Simulation summary

Task: estimate the r2SCAN+rVV10 result for monoclinic Hf3SnO8 (No. 3).
Answer: crystallographic density Dx 8.98 g/cm^3, formation energy ΔEcp relative to the most competing phases 40 meV per atom and cohesion energy 7.21 eV per atom

Task: estimate the r²SCAN result for MgAl2SiN4 (Pmn21).
Answer: shear modulus 123 GPa and modulus of elasticity 306 GPa

Q: What does r²SCAN give for monoclinic Sc5Se5S2 (No. 12)?
A: The r2SCAN resistivity of a square wire of width 8 nm at 300 K, including any spin-orbit correction is 75.2 μΩ cm, the electron transport relaxation time τtr at 300 K (Drude model, r2SCAN, incl. any SOC correction) is 13.9 fs, the phonon-limited resistivity at 77 K from the Ziman formula (r2SCAN, including any spin-orbit correction) is 12.18 μΩ cm, the plasma energy ħω_p calculated with r2SCAN, including any SOC shift is 1.90 eV, the relative increase in electron-phonon resistivity with temperature at 300 K in r²SCAN (spin-orbit correction included, if any) is 0.377 % per K and the r2SCAN electrical resistivity anisotropy ratio (max/min, including any SOC correction) is 6.75.

Q: What does HSE06 give for orthorhombic AgCu2PS4 (No. 31)?
A: The calculated smallest direct band-gap energy Eg,dir is 2.60 eV.

Task: estimate the r2SCAN, for the best-conducting or the mean polarisation result for Sc4Se3S (Cmmm).
Answer: lowest plasmon energy (best-conducting or mean polarization) 2.57 eV

Q: What does r²SCAN give for trirutile nickel(II) antimonate?
A: The max. atomic moment is 1.66 μ_B, the volume magnetization μ0M is 0.00 T and the energy of the lowest non-ferromagnetic order relative to the ferromagnetic state is -9 meV per magnetic atom.
Measurements on NiSb2O6 (P42/mnm) find an ordered moment of 1.6 μB (for Ni, 1.5 K, neutron powder diffraction).

Task: estimate the r2SCAN+rVV10 result for tetragonal Sr3GeO5 (No. 108).
Answer: shear modulus 55 GPa and modulus of elasticity 135 GPa

Q: What does r2SCAN+rVV10 give for MgHg2Se3 (Imm2)?
A: The cell volume per atom is 27.9 Å^3/atom.

Task: estimate the r2SCANh result for alpha-SrSiO3 (C2/c).
Answer: high-frequency dielectric constant 2.57, lowest zone-centre optical mode frequency 90 cm^-1 and frequency of the highest optical mode at the Γ point (LO–TO splitting included) 1162 cm^-1

Q: What does r²SCAN give for rock-salt scandium mononitride (No. 225)?
A: The incompressibility is 213 GPa.
In the lab, it shows a bulk modulus of 221 GPa (powder, synchrotron XRD in a diamond anvil cell to 53.9 GPa).

Q: What does r2SCAN+rVV10 give for orthorhombic Ti4CN (No. 74)?
A: The cell volume per atom is 12.8 Å^3/atom.

Q: What does strained cells' levels (r2SCAN, without spin-orbit coupling) give for rhombohedral K8As2Te (No. 166) (temperature: 600, bands: hse06, carriers: electrons, doping: 19)?
A: The electron deformation potential is 0.4 eV.